DFT results

With HSE, we obtain for NaMnPO5 (P-1, #2) (shear strain of +3% between the [001] and [010] directions) a computed minimum direct energy gap of 2.391 eV and a maximum site-projected spin moment of 2.750 μ_B.

With evGW0@r2SCAN, we obtain for GeSi5 (C222) (+1.5% biaxial strain in the (001) plane) a computed minimum direct energy gap of 0.982 eV.

Calculations on C18H10Cl2O2S2 (P-1, #2) with HSE06+D3(BJ) yield a computed minimum direct energy gap of 2.018 eV. Experimentally, C18H10Cl2O2S2 (P-1) has an optical gap of 2.08 eV (295 K, optical spectroscopy).

Calculations on Ga4N3F3 (Cm) with HSE06@PBE yield a computed minimum direct energy gap of 1.969 eV.

With DD-r2SCANH+SOC, we obtain for Mg2Zn3S2Se3 (Imm2) a computed minimum direct energy gap of 3.549 eV.

Calculations on ordered PbS0.75Se0.25 (Amm2, #38) with HSE yield a computed minimum direct energy gap of 1.586 eV.

Calculations on RbReO4 (I41/a, #88) (biaxial ε_∥ = +3%, (100) plane) with r²SCAN yield a computed minimum direct energy gap of 4.738 eV.

Calculations on In2Al3AsSb4 (Cm, #8) (cell parameters taken from Ga2Al3AsSb4) with TPSSh yield a computed minimum direct energy gap of 1.512 eV.

With HSE, we obtain for SnS2 (Fd-3m) (+1.2% shear strain between [001] and [110]) a computed minimum direct energy gap of 2.255 eV, an E_strain of 0.387 meV per atom and a shearing stress of 0.450 GPa. In the lab, unstrained SnS2 (CdI2 type (C6), P-3m1) shows a smallest direct gap of 2.88 eV (direct transition, optical absorption).

With HSE, we obtain for palmierite-type Sr3V2O8 (uniaxial [1-100] strain of -1.5%) a computed minimum direct energy gap of 5.429 eV. When unstrained Sr3V2O8 (R-3m) is measured, the optical gap is 3.75 eV (powder, diffuse reflectance edge).

Calculations on CsCl-type CsBr with DFT-LDA yield a computed minimum direct energy gap of 4.523 eV. As measured, CsBr (Pm-3m) has a band gap of 7.3 eV (CsCl type, mostly low-temperature values).

With r²SCAN, we obtain for a two-dimensional crystal of ZrSn3Se8 a computed minimum direct energy gap of 0.936 eV.

Calculations on InGa2BP4 (R3m, #160) with HSE yield a computed minimum direct energy gap of 0.814 eV.

With DD-RSH-CAM, we obtain for C6H2B2Cl2O4 (P-1, #2) (at 6 gigapascals) a computed minimum direct energy gap of 5.759 eV.

With B3LYP, we obtain for Cd4HgZnTe6 (P3m1, #156) (uniaxial [0001] strain of +3%) a computed minimum direct energy gap of 1.255 eV.

With HSE06+D3(BJ), we obtain for HgN6 (P21/c, #14) (biaxial ε_∥ = -0.75%, (100) plane) a computed minimum direct energy gap of 3.769 eV.

With GGA-PBEsol, we obtain for wurtz-stannite AgCd2GaS4 (biaxial ε_∥ = -1.5%, (001) plane) a computed minimum direct energy gap of 0.999 eV. Measurements on unstrained AgCd2GaS4 (Pmn21) find a band gap of 2.28 eV (single crystal, 297 K, optical absorption edge).

With GW (G₀W₀@HSE06), we obtain for Al3B3N3SbP2 (P31m) (+1.5% biaxial strain in the (0001) plane) a computed minimum direct energy gap of 1.722 eV and a median photon energy hν for optical transitions of 6.908 eV.

With PBEsol+D3(BJ), we obtain for Cd2AlIn3S8 (R-3m) a computed minimum direct energy gap of 1.391 eV.

Calculations on Ca4Hf3O10 (I4/mmm, #139) with r²SCAN yield a computed minimum direct energy gap of 4.484 eV.

Calculations on BaRhO6Br (P312) with HSE yield a computed minimum direct energy gap of 2.791 eV, a hole eff. mass (directional harmonic avg.) of 3.517 m_0, an arithmetic mean of the Voigt and Reuss shear moduli of 45.53 GPa, an E_VRH of 120.0 GPa, a second-order elastic constant C11 of 223.1 GPa and a second-order elastic constant C12 of 112.6 GPa.

Calculations on beta-MgMoO4 (uniaxially strained by +4.5% along [100], zero transverse strain) with r2SCANh yield a computed minimum direct energy gap of 5.066 eV. Experimentally, unstrained MgMoO4 (C2/m) has a band gap of 4.97 eV (single crystal, optical absorption edge).

With HLE17, we obtain for M'-LuTaO4 (biaxial ε_∥ = -1.5%, (010) plane) a computed minimum direct energy gap of 4.493 eV.

Calculations on F (R-3m, #166) (at 2 gigapascals) with rVV10 (remark: doubtful: two programs disagree under rVV10) yield a computed minimum direct energy gap of 1.852 eV.

Calculations on Be2ZnS2Se (Cmc21) with HSE yield a computed minimum direct energy gap of 4.546 eV.

With DFT-LDA, we obtain for BN (P-6m2, #187) a computed minimum direct energy gap of 4.292 eV. As measured, BN (hexagonal (h-BN), P63/mmc) has a smallest direct gap of 6.4 eV (film, 300 K, photocurrent spectroscopy).

With SCAN, we obtain for C2H7NS (Cc, #9) (at 4.5 gigapascals) a computed minimum direct energy gap of 4.562 eV.

Calculations on C2H2N6O4 (P21/c, #14) with DD-RSH-CAM yield a computed minimum direct energy gap of 7.396 eV.

With mBJ, we obtain for InF3 (R-3c, #167) a computed minimum direct energy gap of 7.880 eV. As measured, InF3 (R-3c) has a band gap of 8.2 eV.

Calculations on Hg3Mg5S7Se (P3m1, #156) with HSE yield a computed minimum direct energy gap of 1.641 eV and a hole eff. mass (directional harmonic avg.) of 0.459 m_0.

Calculations on Zn3P2O8 (P-1, #2) (uniaxial [010] strain of -2.25%) with GW (G₀W₀@r2SCAN) (remark: doubtful: the pseudopotential, basis or grid may have caused an error) yield a computed minimum direct energy gap of 6.400 eV.

Calculations on ZnSe (P42/mnm, #136) with r²SCAN yield a computed minimum direct energy gap of 2.003 eV. In the lab, ZnSe (cubic, F-43m) shows a band gap of 2.6 eV.